With LDA, we obtain for KHCl₂ [I4/mcm] an atomic volume of 21.0 Å3/atom.

Calculations on Cd₃MgS₃Se [Amm2] with MACE-MPA-0+D3(BJ) (machine-learned potential) yield an atomic volume of 25.4 Å3/atom.

With PBEsol, we obtain for tin carbide (SnC) [R3m] an atomic volume of 15.9 Å3/atom.

With vdW-DF3-opt1, we obtain for WNiRu₃ [Cm] an atomic volume of 13.4 Å3/atom.

Calculations on Sr2SnGeO6 [C2/m] with optB88-vdW yield an atomic volume of 12.7 Å3/atom.

With r2SCAN, we obtain for Zr₂NiSi₂ [Immm] an atomic volume of 15.9 Å3/atom.

Calculations on ordered Ta₁.₅Nb₀.₅Mo [I4/mmm] (+1% biaxial strain parallel to (001)) with PBEsol yield an atomic volume of 16.9 Å3/atom.

Calculations on Li₂HgSiSTe₃ [Cm] with HSE06 yield an atomic volume of 27.8 Å3/atom.

With HSE06, we obtain for IrSn₈ [P6̄2m] an atomic volume of 25.6 Å3/atom.

Calculations on PuIn₃ [Pm3̄m] with r2SCAN (remark: not the ground state) yield an atomic volume of 25.3 Å3/atom.

Calculations on Co5Mo3 [P4/mmm] with MS-B86bl (remark: not the ground state) yield an atomic volume of 12.5 Å3/atom.

Calculations on TiV2AlC2 [P63/mmc] with PBEsol yield an atomic volume of 11.1 Å3/atom.

With r2SCAN, we obtain for Li₂SnGeS₄ [Cm] (-1% biaxial strain parallel to (100)) an atomic volume of 21.3 Å3/atom.

With PBEsol, we obtain for TaNb₅Mo₆ [Immm] (+1.5% biaxial strain parallel to (100)) an atomic volume of 16.5 Å3/atom.

With PET-OMat-S+D3(BJ) (machine-learned potential), we obtain for MgCuInTe₃ [Cm] an atomic volume of 30.8 Å3/atom.

Calculations on KBiSSe [P2/m] with r2SCAN yield an atomic volume of 29.0 Å3/atom.

Calculations on Hf₅IrGa₂ [I4/mmm] with r2SCAN+SOC yield an atomic volume of 18.6 Å3/atom.

With LDA, we obtain for Ge3Si [P21/m] (-2% biaxial strain in the (001) plane) an atomic volume of 20.5 Å3/atom.

With optB88-vdW, we obtain for GePb₆C₆Sn [R3m] an atomic volume of 21.6 Å3/atom.

Calculations on Ir₃Co₅ [Pmm2] with MACE-MPA-0 (machine-learned potential) yield an atomic volume of 12.4 Å3/atom.

Calculations on sodium chromium disulfide (NaCrS₂) [P3̄m1] with PBEsol yield an atomic volume of 17.5 Å3/atom. In the lab, NaCrS2 (R-3m) shows a volume of 17.67 Å³/atom (4 K, diffraction).

Calculations on SrCaFeGeO₆ [P4/nmm] with PBEsol yield an atomic volume of 10.8 Å3/atom.

With PET-OMat-S (machine-learned potential), we obtain for Pb₄N₂Se [Cmcm] an atomic volume of 23.3 Å3/atom.

Calculations on scheelite-type CaMoO4 [I41/a] (+1.6% biaxial strain in the (100) plane) with BEEF-vdW yield an atomic volume of 14.0 Å3/atom. In the lab, unstrained CaMoO4 (I41/a) shows a volume of 12.98 Å³/atom (diffraction).

With HSE06, we obtain for CaNaAuGeS₄ [C2] (-3% biaxial strain parallel to (010)) an atomic volume of 23.0 Å3/atom.

Calculations on B2 TiIr with PET-OMat-S (machine-learned potential) yield an atomic volume of 15.1 Å3/atom. Experimentally, TiIr (P4/mmm) has a volume of 14.74 Å³/atom (diffraction).

Calculations on LiLuCl4 [I41/a] with SCAN yield an atomic volume of 21.6 Å3/atom.

With rev-vdW-DF2, we obtain for Ta5Co4Mo [P4/mmm] an atomic volume of 14.5 Å3/atom.

With r2SCAN, we obtain for AuSbAs [P213] an atomic volume of 22.8 Å3/atom.

With HSE06+D3, we obtain for gold(III) chloride (AuCl₃) [P2₁/c] (under 1 GPa pressure) an atomic volume of 25.9 Å3/atom. Experiment gives AuCl3 (P21/c) at ambient pressure a volume of 26.81 Å³/atom (diffraction).

With r2SCAN, we obtain for Ba₄SbAsBr₂ [I4̄m2] an atomic volume of 40.6 Å3/atom.

With r2SCAN+D3(BJ), we obtain for C10H4F2O2S [Pnma] (at 3 GPa) an atomic volume of 9.7 Å3/atom. In experiments on C10H4F2O2S (Pnma) at ambient pressure, the volume is 11.22 Å³/atom (120 K, diffraction).